We ran DFT (LDA) on VSi5C6 (P3m1) (spins ferromagnetic) and found that its magnetization M is 0.00 μ_B/atom.
Measurements on unstrained WMoS4 (alloy, P63/mmc) find a band gap of 1.4 eV (photoluminescence at ambient conditions). We ran HSE06@PBE on WMoS4 (Pm) (+1.5% biaxial strain in the (001) plane) and found that its calculated energy band gap is 1.21 eV.
As measured, unstrained InN (phase not stated) has a band gap of 0.7 eV (typical value). We ran DFT (PBEsol) on rock-salt InN (Fm-3m) (+0.75% uniaxial strain along [001]) and found that its calculated energy band gap is 0.00 eV.
When TiHfO₄ (I4̄m2, no. 119) (applied [110]–[001] shear of +2.25%) is calculated with DFT (PBE) (remark: doubtful: the cells may differ in a second way, such as a distortion that only some of them made, so their differences needn't come from the stated change; without LO-TO splitting), the highest Γ-point phonon frequency is 667 cm^-1.
When In₃N₂As (Imm2, no. 44) ((001) in-plane biaxial strain of +2%) is calculated with DFT (PBEsol), the V/N is 19.1 A^3/atom.
We ran DFT (PBE) on chalcopyrite ZnGeAs₂ and found that its G_Hill is 36.82 GPa, its VRH-averaged elastic modulus E is 91.51 GPa, its elastic modulus C11 is 93.33 GPa, its elastic modulus C12 is 42.00 GPa, its elastic modulus C13 is 42.55 GPa and its elastic modulus C33 is 92.74 GPa.
When Hf2ZrTiO8 (P-42m) (+2.4% biaxial strain in the (001) plane) is calculated with MACE-MPA-0 (machine-learned potential), the V/N is 11.4 A^3/atom.
When CuMgO₂ (P4mm, no. 99) is calculated with r2SCAN+rVV10 (remark: doubtful), the N(E) within ~0.4 eV of EF is 0.208 states/eV per atom.
When SnZnO₃ (R3c, no. 161) is calculated with DFT (PBE), the ΔEf is -1.52 eV atom⁻¹.
In experiments on BN (cubic (c-BN), F-43m), the shear modulus is 405 GPa. In experiments on BN (α, P63/mmc), the Young's modulus is 33.73 GPa (ceramic, 298 K, hot-pressed, perpendicular to pressing direction). We ran MACE-MPA-0 (machine-learned potential) on wurtzite BN and found that its G_Hill is 316.1 GPa, its VRH-averaged elastic modulus E is 751.1 GPa, its elastic modulus C11 is 864.1 GPa, its elastic modulus C12 is 194.4 GPa, its elastic modulus C13 is 126.1 GPa and its elastic modulus C33 is 990.0 GPa.
We ran DFT (PBEsol) on GeSiO₄ (P2₁/c, no. 14) (uniaxially strained by -1.5% along [001]) and found that its maximum first-shell bond length around silicon is 1.834 angstrom and its mean transverse strain ε_trans is 0.418 %.
Experiment gives HfO2 (P21/c) at ambient pressure a volume of 11.53 Å³/atom (diffraction). We ran MACE-MPA-0+D3(BJ) (machine-learned potential) on rutile HfO₂ (at a pressure of 3 GPa) and found that its V/N is 12.4 A^3/atom.
When AlIn₂N₃ (Cm, no. 8) is calculated with DFT (PBEsol), the V/N is 13.7 A^3/atom.
We ran r2SCAN+D3(BJ) on PtZrS₄ (P2/m, no. 10) ((100) in-plane biaxial strain of -0.75%) and found that its V/N is 20.4 A^3/atom.
When GeTiO3 (Pm-3m) is calculated with vdW-DF-cx, the lowest zone-center optical phonon frequency (negative if imaginary) is -220.2 cm^-1.
We ran PBE0@PBE on antifluorite K₂Te ((110) in-plane biaxial strain of -1%) and found that its calculated lowest direct bandgap is 3.599 eV.
We ran DFT (PBEsol) on dyscrasite (Ag₃Sb) (Pmm2, no. 25) ((001) in-plane biaxial strain of +0.5%) and found that its N(E) within ~0.2 eV of EF is 0.274 states/eV per atom and its average in-plane stress (σxx + σyy)/2 (tensile > 0) is 0.585 GPa.
As measured, unstrained SnO (P4/nmm) has a density of 6.45 g/cm³ (given as specific gravity). As measured, unstrained SnO (tetragonal PbO (B10) type, P4/nmm) has a = 3.804, c = 4.826 Å. When α-SnO ((001) in-plane biaxial strain of +2%) is calculated with r2SCAN+D3(BJ), the lattice parameter a is 3.877 angstrom, the length of lattice vector c is 4.703 angstrom, the calculated density is 6.329 g/cm³, the mean nearest-neighbor separation is 2.241 angstrom, the shortest O–neighbor distance in the first coordination shell is 2.241 angstrom and the maximum first-shell bond length around oxygen is 2.241 angstrom.
We ran DFT (LDA) on ZrTiO4 (Cmmm) (+3.6% biaxial strain in the (001) plane) and found that its average in-plane stress (σxx + σyy)/2 (tensile > 0) is 12.09 GPa.
We ran PBE+D3(BJ) on CdI2-type HfS₂ and found that its V/N is 21.5 A^3/atom.
We ran DFT (PBE) on Al₂PtCo (P4/mmm, no. 123) and found that its ΔEf is -0.77 eV atom⁻¹.
Experimentally, Si0.5Ge0.5 (alloy, amorphous) has an optical gap of 1.45 eV (film, hydrogenated a-Si,Ge:H, about 50 at.% Ge, glow discharge, Tauc plot). We ran LDA+SOC on zinc-blende SiGe and found that its calculated energy band gap is 0.43 eV.
We ran PBE+D3 on InKOSe (Pmm2, no. 25) (uniaxially strained by +2.4% along [100]) and found that its calculated energy band gap is 0.00 eV.
We ran DFT (PBE) on PbK₂As₂ (Ibam, no. 72) and found that its calculated density is 3.926 g/cm³, its mean nearest-neighbor separation is 3.011 angstrom, its lattice parameter a is 7.478 angstrom, its cell parameter along the b axis is 13.54 angstrom, its length of lattice vector c is 7.271 angstrom and its average distance from the Pb site to its 4 nearest neighbors is 2.764 angstrom.